- NbP2Ta [P3m1]: DFT (PBEsol) avg. Fermi velocity vF 2.031 10⁵ m/s
- CdIn [P-6m2]: DFT (LDA) (remark: doubtful) avg. Fermi velocity vF 13.63 10⁵ m/s
- EuSe2Zn [R-3m]: DFT (PBE) avg. Fermi velocity vF 1.334 10⁵ m/s, maximum site-projected spin moment 6.598 μ_B
- SiTa [P63/mmc], at a pressure of 1.5 GPa: DFT (r2SCAN) (remark: doubtful) avg. Fermi velocity vF 4.101 10⁵ m/s
- Se [C2/m], at a pressure of 1.5 GPa: DFT (LDA) avg. Fermi velocity vF 6.242 10⁵ m/s
- AgCu2Ni [P4mm], lattice parameters set to CoNiCu2 values: MS2 avg. Fermi velocity vF 6.425 10⁵ m/s
- CdInLi2 [Fm-3m], at a pressure of 2 GPa: WC (remark: doubtful) avg. Fermi velocity vF 12.59 10⁵ m/s
- NZr [P63/mmc]: DFT (LDA) (remark: doubtful) avg. Fermi velocity vF 4.749 10⁵ m/s
- hcp Ir, under biaxial strain of -2% in the (0001) plane: DFT (PBEsol) (remark: doubtful) avg. Fermi velocity vF 5.830 10⁵ m/s
- CsCl-type CaPd: DFT (r2SCAN) (remark: doubtful) avg. Fermi velocity vF 7.158 10⁵ m/s
- NiAl2 [P-3m1], -1.6% uniaxial strain along [0001]: optB88-vdW (remark: doubtful) avg. Fermi velocity vF 5.939 10⁵ m/s
- CoSe [P63/mmc], +0.5% axial strain in the [0001] direction: DFT (LDA) (remark: doubtful) avg. Fermi velocity vF 3.240 10⁵ m/s
- hcp Al: DFT (PBE) (remark: doubtful) avg. Fermi velocity vF 14.59 10⁵ m/s
- Heusler Co2SnTi [Fm-3m]: DFT (LDA) avg. Fermi velocity vF 1.924 10⁵ m/s, maximum site-projected spin moment 0.763 μ_B [expt.: ordered moment = 1.03 μB (for Co, Moment per Co)]
- AuIr [Pm-3m]: rSCAN (remark: doubtful) avg. Fermi velocity vF 4.622 10⁵ m/s
- Sb [Pm-3m]: DFT (PBEsol) avg. Fermi velocity vF 16.09 10⁵ m/s
- AgCuRh [P3m1]: DFT (r2SCAN) (remark: doubtful) avg. Fermi velocity vF 3.876 10⁵ m/s
- Co3Fe [Pm-3m]: SCAN (remark: doubtful) avg. Fermi velocity vF 4.753 10⁵ m/s
- Ag [Fm-3m]: PBE+D3(BJ) avg. Fermi velocity vF 14.19 10⁵ m/s, ħω_p (directional average) 9.203 eV, direction-averaged ρλ 8.384 10⁻¹⁶ Ω m² [expt.: plasma energy = 8.88 eV (Drude fit to reflectance)]
- Al2TaTi [P4/mmm]: DFT (PBEsol) (remark: doubtful) avg. Fermi velocity vF 3.831 10⁵ m/s
- CCrSiZr [R3m], at a pressure of 6 GPa: DFT (PBE) avg. Fermi velocity vF 2.199 10⁵ m/s
- FeO [Fm-3m], under biaxial strain of -1% in the (001) plane: DFT (LDA) avg. Fermi velocity vF 3.103 10⁵ m/s, maximum site-projected spin moment 3.343 μ_B, E(ε) − E(0) 1.354 meV/atom, mean in-plane stress (negative in compression) -1.962 GPa [expt.: FeO (Fm-3m): ordered moment = 4.03 μB (for Fe, for the composition Fe₀.₉₉O, at 8 K, by neutron diffraction, on a powder)]
- InGaNSb [P3m1], -3% biaxial strain in the (0001) plane, other dimensions held: DFT (LDA) (remark: doubtful) avg. Fermi velocity vF 4.493 10⁵ m/s, E(ε) − E(0) 22.72 meV/atom
- SiSn [P-3m1]: DFT (PBE) avg. Fermi velocity vF 4.405 10⁵ m/s
- Si2TiV [Cmmm], lattice parameters set to HfTiSi2 values: LAK (remark: doubtful) avg. Fermi velocity vF 3.073 10⁵ m/s
- BiCuInSn [P3m1]: WC (remark: doubtful) avg. Fermi velocity vF 8.407 10⁵ m/s
- Hg2AsCl [P3m1]: LAK (remark: doubtful) avg. Fermi velocity vF 3.177 10⁵ m/s
- PtTe2 [P-3m1], under biaxial strain of -1% in the (10-10) plane: rev-vdW-DF2 (remark: doubtful) avg. Fermi velocity vF 5.138 10⁵ m/s
- N2TiW [P4/mmm], lattice parameters set to TiNbN2 values: DFT (PBEsol) (remark: doubtful) avg. Fermi velocity vF 6.201 10⁵ m/s
- As2GaIn [R-3m]: DFT (LDA) (remark: doubtful) avg. Fermi velocity vF 8.195 10⁵ m/s
- NiAs-type TeTi: WC (remark: doubtful) avg. Fermi velocity vF 2.050 10⁵ m/s
- CoOPtSe [R3m], +2.25% axial strain in the [1-100] direction: optB88-vdW avg. Fermi velocity vF 3.188 10⁵ m/s, E(ε) − E(0) 2.300 meV/atom, applied uniaxial stress (σ > 0 for tension) 2.473 GPa